DFT results

[r2SCAN+U] LiNiO₂ (lithium nickelate) in P2₁/c: V/N = 8.4 Å³/atom
[r²SCAN] BaO₆TaW in F4̄3m: crystal density = 8.03 g cm⁻³, energy relative to competing phases = 83 meV/atom, cohesive energy = 6.76 eV atom⁻¹, electronic density of states at the Fermi level N(EF) = 0.18 per eV per atom
[PBE] CrO₄Ti in P2/c: crystal density = 4.08 g cm⁻³, cohesive energy = 6.06 eV atom⁻¹, electronic density of states at the Fermi level N(EF) = 0.16 per eV per atom
[r²SCAN] CsNa₃O₄Si in C2/c: total magnetic moment per atom = 0.00 Bohr magnetons per atom
[r²SCAN] PbTh in P6₃/mmc: formation energy = -0.40 eV atom⁻¹
[PBE] B₄LaTa₄ in Immm: total magnetic moment per atom = 0.00 Bohr magnetons per atom
[r²SCAN] SrPd2P2 in I4/mmm: crystal density = 6.82 g cm⁻³, cohesive energy = 4.26 eV atom⁻¹, electronic density of states at the Fermi level N(EF) = 0.36 per eV per atom
[r2SCAN+U fit to orders, Monte Carlo] alpha-Fe2O3 in R-3c, transition: Néel: Néel temperature from energy mapping = 783 K; vs experiment: Néel temperature 948 K (α, weak ferromagnetism)
[r2SCAN+U] F₆K₃V in R3̄m (remark: the magnetic order is undecided): maximum magnetic moment on an individual atom = 1.54 μB, saturation magnetization = 0.13 T, ferromagnetic stabilization energy relative to the lowest competing magnetic order = 0.0 meV per magnetic atom
[PBE] BaO₃V in Pm3̄m: theoretical VBM–CBM gap = 0.00 eV
[PBE] AgCs₂Te₄V in Fddd: crystal density = 4.68 g cm⁻³, energy relative to competing phases = -43 meV/atom, cohesive energy = 3.00 eV atom⁻¹
[r²SCAN] LiIrPb in Pnma: bulk modulus K = 55 GPa
[GW (G₀W₀@HSE06)] hexagonal dilithium peroxide in P6₃/mmc: theoretical VBM–CBM gap = 6.77 eV; vs experiment: optical gap 3.0 eV (powder, 295 K, UV/Vis diffuse reflectance)
[r²SCAN] KLi₂O₄V in I4̄2m: formation energy = -2.45 eV atom⁻¹
[r²SCAN] alpha-quartz BeF2 in P3121, (01-11) surface: surface energy per unit area = 0.85 J m-2
[r²SCAN] Cs₂CdI₄ (caesium tetraiodocadmate) in I4̄2m: V/N = 50.8 Å³/atom; vs experiment: Cs2CdI4 (P21/m): volume 48.51 Å³/atom (diffraction)